{"compound": "monoclinic AgAl", "space_group": "Pm", "system": "(001) biaxial strain, ε = +3%", "method": "r2SCAN meta-GGA", "remark": "doubtful", "E_strain [meV atom⁻¹]": 13.75}
{"compound": "CuPt-ordered InGaAs2", "space_group": "R3m", "method": "DFT (PBEsol)", "bulk modulus B [GPa]": 60}
{"compound": "B2 RuZr", "space_group": "Pm-3m", "method": "DFT-LDA", "V/N [Å3/atom]": 16.6, "observed": "volume = 17.21 Å³/atom (diffraction)"}
{"compound": "tetragonal Cr2MnB2", "space_group": "P4/mbm", "system": "in the W2MnB2 lattice", "method": "DFT (PBEsol)", "⟨dNN⟩ [Å]": 2.127, "mean distance d_avg of the 6 nearest atoms from the Cr site [Å]": 2.320}
{"compound": "monoclinic Ni4Al2BiSb", "space_group": "Pm", "system": "+1% strain along the [001] axis, no transverse cell relaxation", "method": "AM05", "calculated band gap [eV]": 0.00}
{"compound": "hexagonal In2SeS", "space_group": "P-6m2", "method": "GW (G0W0@PBE)", "calculated band gap [eV]": 1.14}
{"compound": "NbS2", "system": "two-dimensional (2D) nanosheet, under an in-plane biaxial strain of +6%", "method": "DFT (PBEsol)", "workfunction [eV]": 6.24}
{"compound": "tetragonal Fe6PtNi", "space_group": "P4/mmm", "system": "(110) biaxial strain, ε = -2.25%", "method": "SCAN", "net spin moment [μ_B/atom]": 2.27}
{"compound": "monoclinic TaVO5", "space_group": "P2_1/m", "system": "+3.6% biaxial strain parallel to (001), zero out-of-plane strain", "method": "PBE+D3(BJ)", "calculated min. direct gap [eV]": 1.996}
{"compound": "cubic perovskite BaTiO3", "method": "r2SCAN meta-GGA", "electron effective mass m* [m_e]": 0.62, "observed": "BaTiO3 (P4mm): electron mass = 6.5 m_e (n-type)"}
{"compound": "LiGaBr4", "space_group": "Cmmm", "method": "SevenNet-0+D3(BJ) (machine-learned potential)", "formation energy per atom [eV per atom]": -1.21}
{"compound": "Tl9Sb2AsS9", "space_group": "P3m1", "system": "+1% biaxial strain in the (11-20) plane", "method": "DFT (PBE)", "electron effective mass m* [m_e]": 0.59}
{"compound": "monoclinic PtNi3Si4", "space_group": "Pm", "system": "(001) biaxial strain, ε = +0.5%", "method": "SCAN", "DOS near EF (about ±0.2 eV) [states/eV per atom]": 0.265}
{"compound": "olivine LiMnAsO4", "method": "PBE+U", "unit-cell edge length a [Å]": 10.90, "length of lattice vector b [Å]": 6.235, "c-axis lattice parameter [Å]": 4.993}
{"compound": "monoclinic Ga5AlPAs5", "space_group": "Pm", "method": "GFN1-xTB (tight binding)", "remark": "without LO-TO splitting", "highest optical phonon frequency at Γ [cm⁻¹]": 364}
{"compound": "cubic Rb2InScF6", "space_group": "Fm-3m", "method": "vdW-DF-C09", "remark": "doubtful: it includes the strain energy of another functional's geometry", "formation energy per atom [eV per atom]": -3.36}
{"compound": "cubic ZnO", "space_group": "F-43m", "system": "-4.5% biaxial strain parallel to (110), zero out-of-plane strain", "method": "DFT (PBEsol)", "remark": "doubtful", "εs": 9.4, "observed": "unstrained ZnO (P63mc): static permittivity = 8.84"}
{"compound": "tetragonal InAlN2", "space_group": "I-42d", "method": "mBJ", "calculated band gap [eV]": 2.29, "observed": "Al0.5In0.5N (alloy, wurtzite, P63mc): optical gap = 2.56 eV (film, sputtered on sapphire, degenerate n-type 10^20-10^21 cm-3, Burstein-Moss shifted)"}
{"compound": "orthorhombic P", "space_group": "Cmce", "system": "(010) biaxial strain, ε = +1.6%", "method": "PBE+D3(BJ)", "DOS near EF (about ±0.2 eV) [states/eV per atom]": 0.040, "E_strain [meV atom⁻¹]": 4.470, "direction-averaged in-plane stress σip (positive for tension) [GPa]": 2.529}
{"compound": "tetragonal W4VN5", "space_group": "I4/m", "system": "at a pressure of 1.5 GPa", "method": "DFT (PBEsol)", "volumetric strain [%]": -0.432}
{"compound": "tetragonal Hf5Nb3C8", "space_group": "P4/mmm", "system": "ordered P4/mmm structure with 17% unlike-atom pairs", "method": "PW91", "remark": "doubtful: it includes the strain energy of another functional's geometry", "formation energy per atom [eV per atom]": -0.86}
{"compound": "tetragonal EuPd4B4", "space_group": "P4_2/n", "method": "PBE+U", "formation energy per atom [eV per atom]": -0.22}
{"compound": "tetragonal KLaIrO4", "space_group": "I4mm", "method": "BLYP", "remark": "doubtful: it includes the strain energy of another functional's geometry", "formation energy per atom [eV per atom]": -1.94}
{"compound": "3R-InSe", "system": "at a pressure of 4.5 GPa", "method": "PBEsol+D3", "calculated band gap [eV]": 0.56, "observed": "InSe (γ, R3m) at ambient pressure: band gap = 1.25 eV (single crystal, 298 K, PL peak energy, exfoliated multilayer flake about 20 nm thick, photoluminescence)"}
{"compound": "rhombohedral Al2TeSe", "space_group": "R3m", "method": "PET-MAD-S 1.6+D3(BJ) (machine-learned potential)", "isotropic shear modulus μ (Hill approximation) [GPa]": 16.81, "Young's modulus (Voigt–Reuss–Hill average) [GPa]": 41.40, "C11 [GPa]": 81.15, "C12 [GPa]": 18.96, "C13 [GPa]": 8.77, "C33 [GPa]": 28.49}
{"compound": "monoclinic InGa3O6", "space_group": "Cm", "system": "uniaxial strain ε = -3% along [100]", "method": "GLLB-SC", "calculated min. direct gap [eV]": 3.864, "observed": "In0.5Ga1.5O3 (alloy, monoclinic beta-Ga2O3 type (dominant), C2/m): band gap = 4.55 eV (film)"}
{"compound": "CsCl-type LiAg", "space_group": "Pm-3m", "method": "DFT (PBE)", "formation energy per atom [eV per atom]": -0.23}
{"compound": "tetragonal Ti2Ag", "space_group": "I4/mmm", "system": "+2% biaxial strain parallel to (001), zero out-of-plane strain", "method": "EAM (force field)", "E_strain [meV atom⁻¹]": 8.870, "direction-averaged in-plane stress σip (positive for tension) [GPa]": 3.761}
{"compound": "AgCrP2Se6", "space_group": "C2", "method": "r2SCAN+rVV10", "V/N [Å3/atom]": 23.3}
{"compound": "monoclinic BaGa2As2", "space_group": "P2_1/c", "system": "at a pressure of 3 GPa", "method": "DFT (PBEsol)", "longest center-to-vertex distance in the As coordination polyhedron [Å]": 2.554, "volumetric strain [%]": -6.408}
{"compound": "orthorhombic GaCl2", "space_group": "Pnna", "system": "(001) biaxial strain, ε = -1.5%", "method": "DFT (PBE)", "remark": "doubtful", "directionally averaged hole effective mass (harmonic mean) [m_e]": 2.511}
{"compound": "rhombohedral ZnHfO3", "space_group": "R3c", "method": "DFT (PBEsol)", "V/N [Å3/atom]": 11.4}